{"formula": "Cs2Pb2I2Cl3Br", "sg": "Amm2", "case": "+5.4% shear strain between [100] and [001]", "xc": "DFT-HSE06", "theoretical VBM–CBM gap [eV]": 2.4}
{"formula": "CaCdGe", "sg": "P4/nmm", "case": "on the lattice of CaMgGe", "xc": "DFT-r2SCAN", "remark": "without LO-TO splitting", "maximum zone-center phonon frequency (no LO-TO splitting) [cm^-1]": 190}
{"formula": "TiIrAs", "sg": "P-62m", "xc": "PET-OMat-S (machine-learned potential)", "volume [Å3/atom]": 16}
{"formula": "trigonal NaKTa2S4", "sg": "P-3m1", "xc": "PET-MAD-S 1.6 (machine-learned potential)", "second-order elastic constant C44 [GPa]": 43.92, "Poisson's ratio (Voigt–Reuss–Hill average)": 0.237, "longitudinal sound velocity vl (polycrystalline) [km s⁻¹]": 4.824, "transverse elastic wave velocity in the polycrystal [km s⁻¹]": 2.831, "Debye temperature ΘD from the average sound velocity [K]": 351.0}
{"formula": "tetragonal V2MnRu3", "sg": "P4/mmm", "xc": "DFT-r2SCAN", "remark": "not the ground state", "theoretical VBM–CBM gap [eV]": 0.0}
{"formula": "tetragonal BaIrGe", "sg": "P4/nmm", "xc": "DFT-HSE06", "remark": "without LO-TO splitting", "maximum zone-center phonon frequency (no LO-TO splitting) [cm^-1]": 244}
{"formula": "cubic MgScPtCu", "sg": "F-43m", "xc": "DFT-PBEsol", "volume [Å3/atom]": 16}
{"formula": "SrMoSe4", "sg": "I41/a", "xc": "LDA+U", "remark": "doubtful: the gap is so narrow that the bands may be inverted", "electron band mass [m₀]": 0.92}
{"formula": "monoclinic Nb5Pt", "sg": "C2/m", "xc": "DFT-PBEsol", "bulk modulus [GPa]": 206}
{"formula": "monoclinic Te4Sb3AsCl4", "sg": "Cm", "case": "biaxially strained by -3% in the (001) plane", "xc": "rVV10", "minimum optical phonon frequency ω_min at the Γ point (imaginary modes negative) [cm^-1]": 38.41}
{"formula": "orthorhombic ordered MgS0.25Se0.75", "sg": "Amm2", "xc": "HISS", "theoretical VBM–CBM gap [eV]": 4.1}
{"formula": "cubic AgSn2", "sg": "Fm-3m", "xc": "vdW-DF", "remark": "without LO-TO splitting", "maximum zone-center phonon frequency (no LO-TO splitting) [cm^-1]": 108}
{"formula": "tetragonal CdZn5Se6", "sg": "P-4m2", "xc": "DFT (LDA)", "theoretical smallest direct gap [eV]": 0.831, "measured": "CdZn5Se6 (alloy, F-43m): band gap 2.43 eV (295 K, free-exciton photoluminescence)"}
{"formula": "hexagonal Mg3Pt2AuGa3", "sg": "P-62m", "xc": "DFT (LDA)", "remark": "doubtful: it includes the strain energy of another functional's geometry", "formation enthalpy [eV atom⁻¹]": -0.6}
{"formula": "monoclinic Li2ZnScInSe4S", "sg": "Cm", "xc": "r²SCAN+D3(BJ)", "electron band mass [m₀]": 0.45}
{"formula": "monoclinic CsRbThSrS4", "sg": "P2/m", "xc": "mBEEF", "volume [Å3/atom]": 32}